{"compound": "Ni2Pd2SiGe3", "space_group": "Pm, #6", "system": "(001) plane strained biaxially by -1%", "method": "PBEsol", "mean atomic volume [Å³ per atom]": 14.1}
{"compound": "Al3InP3As", "space_group": "Pmm2, #25", "method": "MACE-MPA-0 (machine-learned potential)", "mean atomic volume [Å³ per atom]": 22.7}
{"compound": "MnScCa2O5", "space_group": "Ima2, #46", "method": "PBE+U", "mean atomic volume [Å³ per atom]": 13.7}
{"compound": "Sb8Te3Se9", "space_group": "Pm, #6", "system": "[010] axis strained uniaxially by -0.5%", "method": "PBE+D3(BJ)", "mean atomic volume [Å³ per atom]": 27.6}
{"compound": "TiZrN2", "space_group": "P4/mmm, #123", "method": "r²SCAN", "mean atomic volume [Å³ per atom]": 11.0}
{"compound": "FeMnTa2", "space_group": "P4/mmm, #123", "method": "PET-OMat-S (machine-learned potential)", "mean atomic volume [Å³ per atom]": 14.3}
{"compound": "TiNbSi2", "space_group": "P4/mmm", "method": "PBE", "mean atomic volume [Å³ per atom]": 16.8}
{"compound": "c-boron phosphide", "system": "[111] axis strained uniaxially by -0.5%", "method": "PBE+D3(BJ)", "mean atomic volume [Å³ per atom]": 11.4, "experiment": "unstrained BP (F-43m): volume 11.68 Å³/atom (diffraction)"}
{"compound": "Ge2Sb4Se3Te5", "space_group": "R3m, #160", "method": "LDA", "mean atomic volume [Å³ per atom]": 28.1}
{"compound": "C54-titanium disilicide", "system": "(001) plane strained biaxially by -2%", "method": "PET-OMat-S (machine-learned potential)", "mean atomic volume [Å³ per atom]": 13.7, "experiment": "unstrained TiSi2 (Fddd): volume 14.14 Å³/atom (diffraction)"}
{"compound": "CoBe", "space_group": "Pm-3m, #221", "method": "PET-OMat-S (machine-learned potential)", "mean atomic volume [Å³ per atom]": 8.7, "experiment": "volume 8.85 Å³/atom (diffraction)"}
{"compound": "GeS", "space_group": "P63/mmc", "method": "r2SCAN+rVV10", "mean atomic volume [Å³ per atom]": 20.0, "experiment": "GeS (Pnma): volume 20.48 Å³/atom (diffraction)"}
{"compound": "MnAgF4", "space_group": "Pbcn, #60", "method": "PBE+U", "mean atomic volume [Å³ per atom]": 14.6}
{"compound": "MoWSSe3", "space_group": "P3m1, #156", "method": "GFN1-xTB (tight binding)", "remark": "doubtful: it relaxed to a cell whose proportions differ from the given one's by over 8%", "mean atomic volume [Å³ per atom]": 18.7}
{"compound": "rock-salt zinc oxide", "space_group": "Fm-3m, #225", "method": "optB88-vdW", "mean atomic volume [Å³ per atom]": 10.0, "experiment": "ZnO (P63mc): volume 11.90 Å³/atom (293 K, diffraction)"}
{"compound": "zirconium tetrachloride", "space_group": "P2/c, #13", "method": "vdW-DF-cx", "mean atomic volume [Å³ per atom]": 27.2, "experiment": "volume 27.82 Å³/atom (diffraction)"}
{"compound": "Al2CuAg", "space_group": "R3m, #160", "system": "(11-20) plane strained biaxially by +1%", "method": "PBE", "mean atomic volume [Å³ per atom]": 15.8}
{"compound": "NbTaN2", "space_group": "P3m1, #156", "method": "PBE", "mean atomic volume [Å³ per atom]": 10.8}
{"compound": "SiGe", "space_group": "P-6m2", "system": "-1.6% uniaxial strain along [11-20]", "method": "Tersoff (force field)", "mean atomic volume [Å³ per atom]": 21.1}
{"compound": "NiPt2Fe", "space_group": "P4/mmm, #123", "method": "MACE-MPA-0 (machine-learned potential)", "mean atomic volume [Å³ per atom]": 13.8}
{"compound": "GaIn2Sb3", "space_group": "Imm2, #44", "method": "PBEsol", "mean atomic volume [Å³ per atom]": 32.5}
{"compound": "Zn3SSe2", "space_group": "Cmc21, #36", "system": "(100) plane strained biaxially by -4.5%", "method": "r²SCAN", "mean atomic volume [Å³ per atom]": 20.6}
{"compound": "AuBiPF", "space_group": "P3m1", "method": "PBE+D3(BJ)", "mean atomic volume [Å³ per atom]": 22.7}
{"compound": "nickel", "method": "LDA", "mean atomic volume [Å³ per atom]": 10.0, "experiment": "volume 10.94 Å³/atom (diffraction)"}
{"compound": "WMoIrPt", "space_group": "Pmm2", "system": "+1% uniaxial strain along [001]", "method": "PBE", "mean atomic volume [Å³ per atom]": 15.3}
{"compound": "HgRb2F4", "space_group": "I4/mmm, #139", "system": "pressurized to 2 GPa", "method": "AM05", "mean atomic volume [Å³ per atom]": 19.4}
{"compound": "SnCu2SiO4", "space_group": "Cm, #8", "method": "rev-vdW-DF2", "mean atomic volume [Å³ per atom]": 15.3}
{"compound": "AlGa2BN4", "space_group": "P3m1, #156", "method": "PBEsol", "mean atomic volume [Å³ per atom]": 9.8}
{"compound": "LiNbO3-type manganese titanate", "method": "PBE", "remark": "not the ground state", "mean atomic volume [Å³ per atom]": 10.9, "experiment": "MnTiO3 (R-3): volume 10.89 Å³/atom (diffraction)"}
{"compound": "SnLa3", "space_group": "Pm-3m, #221", "method": "LDA", "mean atomic volume [Å³ per atom]": 29.3, "experiment": "volume 33.65 Å³/atom (diffraction)"}
{"compound": "KNbO3", "space_group": "Pm-3m", "system": "+1.2% uniaxial strain along [111]", "method": "PBEsol", "mean atomic volume [Å³ per atom]": 12.7, "experiment": "unstrained KNbO3 (P4mm): volume 12.98 Å³/atom (diffraction)"}
{"compound": "Ga2AlP3", "space_group": "P3m1", "method": "r²SCAN", "mean atomic volume [Å³ per atom]": 20.4}